{"compound": "MgNiGe", "space_group": "P4/nmm", "expt.": "MgNiGe (Pnma): volume 15.25 Å³/atom (293 K, diffraction)", "method": "r2SCAN meta-GGA", "mean atomic volume [Å3/atom]": 16}
{"compound": "radium diiodide", "space_group": "Fm-3m", "method": "r²SCAN+rVV10", "mean atomic volume [Å3/atom]": 50}
{"compound": "MgGe3Te4", "space_group": "R3m", "method": "r²SCAN+rVV10", "mean atomic volume [Å3/atom]": 27}
{"compound": "Ra2CuAsF2", "space_group": "P6_3/mmc", "method": "DFT (PBEsol)", "mean atomic volume [Å3/atom]": 23}
{"compound": "TaNb2O3", "space_group": "P4/mmm", "method": "r2SCAN meta-GGA", "mean atomic volume [Å3/atom]": 12}
{"compound": "BaCo2Ga9", "space_group": "P6/mmm", "method": "r2SCAN meta-GGA", "mean atomic volume [Å3/atom]": 17}
{"compound": "LiNbWO6", "space_group": "P-42_1m", "expt.": "volume 11.29 Å³/atom (diffraction)", "method": "r²SCAN+D4", "mean atomic volume [Å3/atom]": 11}
{"compound": "ThZrBi", "space_group": "I4/mmm", "method": "r²SCAN+rVV10", "mean atomic volume [Å3/atom]": 28}
{"compound": "Ir2TaGa", "space_group": "I4/mmm", "method": "r2SCAN meta-GGA", "mean atomic volume [Å3/atom]": 15}
{"compound": "Cs2PbGeBr6", "space_group": "P2_1/m", "method": "r²SCAN+rVV10", "mean atomic volume [Å3/atom]": 37}
{"compound": "PbGeTeO6", "space_group": "P312", "method": "HSE06 hybrid DFT", "mean atomic volume [Å3/atom]": 14}
{"compound": "RbAuS", "space_group": "Cmcm", "expt.": "volume 29.63 Å³/atom (diffraction)", "method": "r²SCAN+rVV10", "mean atomic volume [Å3/atom]": 29}